Simulation summary

GGA-PBE gives VMnCoAl (P4₂/mmc, no. 131) a largest site-resolved magnetic moment of 0.60 μB, a saturation magnetisation μ_0M_s of 0.00 T and an absolute value of the spin polarization at EF of 94 %.
r²SCAN gives Mn₃GaAs₂ (Cmcm, no. 63) (remark: the magnetic order is undecided) a largest site-resolved magnetic moment of 3.43 μB, a saturation magnetisation μ_0M_s of 0.00 T, an absolute value of the spin polarization at EF of 0.0 % and a lowest energy among non-FM spin configurations, referenced to FM of -3.5 meV per magnetic atom.
r²SCAN predicts that Fe₂Ir₃Al (P3̄m1, no. 164) has a largest site-resolved magnetic moment of 3.45 μB, a saturation magnetisation μ_0M_s of 0.69 T, an absolute value of the spin polarization at EF of 31 % and a lowest energy among non-FM spin configurations, referenced to FM of -69 meV per magnetic atom.
r²SCAN predicts that CuMnF4 (P21/c) has a largest site-resolved magnetic moment of 4.11 μB, a saturation magnetisation μ_0M_s of 0.68 T and a lowest energy among non-FM spin configurations, referenced to FM of 6 meV per magnetic atom.
GGA-PBE gives Mn5Rh7Te2 (R-3m) a largest site-resolved magnetic moment of 3.84 μB, a saturation magnetisation μ_0M_s of 0.00 T, an absolute value of the spin polarization at EF of 0.0 % and a lowest energy among non-FM spin configurations, referenced to FM of -61 meV per magnetic atom.
r2SCAN+rVV10 gives MoCl₄ (Cmmm, no. 65) a largest site-resolved magnetic moment of 1.36 μB, a saturation magnetisation μ_0M_s of 0.19 T, an absolute value of the spin polarization at EF of 100 % and a lowest energy among non-FM spin configurations, referenced to FM of 5 meV per magnetic atom.
r²SCAN predicts that Li₂Sr₂Ni₂N₃ (I4/mmm, no. 139) has a largest site-resolved magnetic moment of 0.89 μB, a saturation magnetisation μ_0M_s of 0.00 T, an absolute value of the spin polarization at EF of 0.0 % and a lowest energy among non-FM spin configurations, referenced to FM of -7 meV per magnetic atom.
r2SCAN+U gives TlCrVCl₆ (C2/m, no. 12) a largest site-resolved magnetic moment of 2.68 μB, a saturation magnetisation μ_0M_s of 0.00 T and a lowest energy among non-FM spin configurations, referenced to FM of -57.6 meV per magnetic atom.
r2SCAN+U predicts that MnWF₅ (I4̄, no. 82) has a largest site-resolved magnetic moment of 4.10 μB, a saturation magnetisation μ_0M_s of 0.00 T and a lowest energy among non-FM spin configurations, referenced to FM of -34 meV per magnetic atom.
r2SCAN+U+rVV10 predicts that TiMoBr₂Cl₄ (C2, no. 5) has a largest site-resolved magnetic moment of 2.15 μB, a saturation magnetisation μ_0M_s of 0.00 T and a lowest energy among non-FM spin configurations, referenced to FM of -3 meV per magnetic atom.
GGA-PBE gives Ni2CoF6 (P312) a largest site-resolved magnetic moment of 2.52 μB, a saturation magnetisation μ_0M_s of 0.34 T and a lowest energy among non-FM spin configurations, referenced to FM of -54 meV per magnetic atom.
r2SCAN+U predicts that Sr₂FeO₃Cl (P4/nmm, no. 129) has a largest site-resolved magnetic moment of 3.77 μB, a saturation magnetisation μ_0M_s of 0.00 T and a lowest energy among non-FM spin configurations, referenced to FM of -187 meV per magnetic atom. Experimentally, it has an ordered moment of 3.93 μB (for Fe, at 4 K, by neutron diffraction, on a powder).
r2SCAN+U gives KCuVF₇ (C2/c, no. 15) a largest site-resolved magnetic moment of 0.77 μB, a saturation magnetisation μ_0M_s of 0.00 T and a lowest energy among non-FM spin configurations, referenced to FM of -21.3 meV per magnetic atom.
r²SCAN gives CsRbFe2O4 (I-4) a largest site-resolved magnetic moment of 3.49 μB, a saturation magnetisation μ_0M_s of 0.00 T and a lowest energy among non-FM spin configurations, referenced to FM of -478 meV per magnetic atom.
r2SCAN+U gives Fe2O3 (P42/m) a largest site-resolved magnetic moment of 3.77 μB, a saturation magnetisation μ_0M_s of 0.00 T and a lowest energy among non-FM spin configurations, referenced to FM of -297 meV per magnetic atom. In experiments on Fe2O3 (hematite, R-3c), the ordered moment is 4.9 μB (for Fe, bulk). In experiments on Fe2O3 (γ, cubic spinel structure, Fd-3m), the saturation magnetisation is 0.503 T (powder).
r²SCAN predicts that NaCl-type GdSb has a largest site-resolved magnetic moment of 7.09 μB, a saturation magnetisation μ_0M_s of 0.00 T, an absolute value of the spin polarization at EF of 0.0 % and a lowest energy among non-FM spin configurations, referenced to FM of -8 meV per magnetic atom.
HSE gives NaMnF3 (Cmcm) a largest site-resolved magnetic moment of 4.26 μB, a saturation magnetisation μ_0M_s of 0.00 T and a lowest energy among non-FM spin configurations, referenced to FM of -10 meV per magnetic atom.
r2SCAN+rVV10 gives MnZnP (P4/nmm, no. 129) a largest site-resolved magnetic moment of 2.90 μB, a saturation magnetisation μ_0M_s of 0.00 T, an absolute value of the spin polarization at EF of 0.0 % and a lowest energy among non-FM spin configurations, referenced to FM of -30.6 meV per magnetic atom.
r2SCAN+U gives RbCoFe₃O₇ (P3, no. 143) a largest site-resolved magnetic moment of 3.89 μB, a saturation magnetisation μ_0M_s of 0.00 T and a lowest energy among non-FM spin configurations, referenced to FM of -310 meV per magnetic atom.
r²SCAN predicts that CoAlSe₂ (I4̄2d, no. 122) has a largest site-resolved magnetic moment of 1.81 μB and a saturation magnetisation μ_0M_s of 0.00 T.
r²SCAN predicts that Y₉Co₂Zn₈ (Cmmm, no. 65) has a largest site-resolved magnetic moment of 1.15 μB, a saturation magnetisation μ_0M_s of 0.02 T, an absolute value of the spin polarization at EF of 1 % and a lowest energy among non-FM spin configurations, referenced to FM of 0.0 meV per magnetic atom.
r²SCAN gives Sc₅FeSb₃ (P6₃/mcm, no. 193) a largest site-resolved magnetic moment of 2.44 μB, a saturation magnetisation μ_0M_s of 0.01 T, an absolute value of the spin polarization at EF of 18 % and a lowest energy among non-FM spin configurations, referenced to FM of 142.9 meV per magnetic atom.
r²SCAN predicts that BaMn₂Bi₂ (I4/mmm, no. 139) has a largest site-resolved magnetic moment of 4.28 μB, a saturation magnetisation μ_0M_s of 0.00 T and a lowest energy among non-FM spin configurations, referenced to FM of -256 meV per magnetic atom. In the lab, BaMn2Bi2 (I4/mmm) shows an ordered moment of 3.83 μB (ThCr2Si2-type, single crystal, for Mn, 4 K, single-crystal neutron diffraction).
r2SCAN+U gives MnScTiO4 (C2/c) a largest site-resolved magnetic moment of 4.07 μB, a saturation magnetisation μ_0M_s of 0.00 T and a lowest energy among non-FM spin configurations, referenced to FM of -17.9 meV per magnetic atom.
r2SCAN+U+rVV10 predicts that MnOCl₂ (Immm, no. 71) has a largest site-resolved magnetic moment of 2.35 μB, a saturation magnetisation μ_0M_s of 0.00 T and a lowest energy among non-FM spin configurations, referenced to FM of -95 meV per magnetic atom.
r2SCAN+U predicts that Rb2MoF6 (I4/m) (remark: the magnetic order is undecided) has a largest site-resolved magnetic moment of 1.09 μB, a saturation magnetisation μ_0M_s of 0.14 T and a lowest energy among non-FM spin configurations, referenced to FM of 0.0 meV per magnetic atom.
r²SCAN predicts that Cu₂SiO₄ (I4̄2m, no. 121) has a largest site-resolved magnetic moment of 0.68 μB, a saturation magnetisation μ_0M_s of 0.00 T and a lowest energy among non-FM spin configurations, referenced to FM of -16 meV per magnetic atom.
r²SCAN predicts that Al2Cr2S5 (P-3m1) has a largest site-resolved magnetic moment of 3.41 μB, a saturation magnetisation μ_0M_s of 0.00 T and an absolute value of the spin polarization at EF of 0.0 %.
r2SCAN+U predicts that NiMo₂O₇ (R3̄, no. 148) (remark: the magnetic order is undecided) has a largest site-resolved magnetic moment of 1.71 μB, a saturation magnetisation μ_0M_s of 0.13 T and a lowest energy among non-FM spin configurations, referenced to FM of -0.1 meV per magnetic atom.
r2SCAN+U predicts that ordered Mg₀.₅Cd₀.₅Fe₂O₄ (F4̄3m, no. 216) has a largest site-resolved magnetic moment of 4.01 μB, a saturation magnetisation μ_0M_s of 0.00 T and a lowest energy among non-FM spin configurations, referenced to FM of -19 meV per magnetic atom.
GGA-PBE predicts that TiCl3 (R-3c) has a largest site-resolved magnetic moment of 0.82 μB, a saturation magnetisation μ_0M_s of 0.12 T, an absolute value of the spin polarization at EF of 100 % and a lowest energy among non-FM spin configurations, referenced to FM of 28 meV per magnetic atom.
r2SCAN+U gives NaNiO₂ (Cmcm, no. 63) a largest site-resolved magnetic moment of 0.99 μB, a saturation magnetisation μ_0M_s of 0.00 T and a lowest energy among non-FM spin configurations, referenced to FM of -5 meV per magnetic atom. In the lab, NaNiO2 (monoclinic Jahn-Teller distorted layered structure, C2/m) shows an ordered moment of 1 μB (powder, for Ni, neutron diffraction).